Formula, Symmetry, Case, observed, Method, Remark, Result
LaO6Sc2Y, "Cm, No. 8", "biaxial ε_∥ = +1%, (001) plane", -, LDA, -, energy relative to the unstrained structure 0.743 meV/atom; avg. in-plane stress (+ = tension) 1.034 GPa
Ga4TeSe3, P3m1, +0.75% uniaxial strain along [1-100], -, PBE+D3(BJ), -, lattice parameter a 3.880 Å; unit-cell edge length c 16.01 Å; crystallographic density D_x 5.143 g/cm³; avg. NN distance r_NN 2.493 Å; minimum first-shell coordination distance d_min of Se 2.506 Å; largest Se–ligand distance in the first coordination shell 2.515 Å
YNi5, P6/mmm, +1% biaxial strain in the (0001) plane, unstrained YNi5 (P6/mmm): volume = 13.65 Å³/atom (diffraction), PBEsol, -, average volume per atom 13 A^3/atom
HfVO4, P21, +1% biaxial strain in the (010) plane, -, PBEsol, -, DOS within ~0.4 eV of E_F 0.403 states/eV per atom; spin polarization near the Fermi level 96.89 %; maximum local spin moment 0.989 μ_B
GaP, R-3m, +3.6% biaxial strain in the (0001) plane, unstrained GaP (F-43m): density = 4.13 g/cm³ (theoretical density), PBEsol, -, lattice parameter a 3.966 Å; unit-cell edge length c 18.86 Å; crystallographic density D_x 3.904 g/cm³; avg. NN distance r_NN 2.321 Å; minimum first-shell coordination distance d_min of P 2.213 Å; largest P–ligand distance in the first coordination shell 2.429 Å
barium hydride iodide, "P4/nmm, No. 129", -, volume = 28.73 Å³/atom (diffraction), LDA, -, average volume per atom 26 A^3/atom
In2TeSe, -, sheet, -, PBE+D3(BJ), -, lowest zone-center optical phonon frequency (negative if imaginary) 27.72 cm-1
Zr7P4O8, P-1, -, -, PBEsol, -, enthalpy of formation -2.4 eV atom⁻¹
Pb2SnSe3, Cmcm, -, -, PBEsol, "doubtful: the k-mesh, or the interpolation on it, may be too coarse", energy difference ΔE with respect to the P2/m ordered configuration -1.018 meV/atom
AlGa4InN6, "Cm, No. 8", "+2% strain along the [100] axis, no transverse cell relaxation", -, GFN1-xTB (tight binding), -, energy relative to the unstrained structure 2.681 meV/atom; stress along the uniaxial loading direction (positive for tension) 3.142 GPa
AlB2-type yttrium disilicide, -, -, -, revPBE, -, DOS within ~0.2 eV of E_F 0.600 states/eV per atom
beta-Si3N4, P63/m, -, "highest zone-centre phonon = 1045 cm⁻¹ (beta, ceramic, 300 K, micro-Raman)", r²SCAN, without LO-TO splitting, maximum zone-center phonon frequency (no LO-TO splitting) 1069 cm-1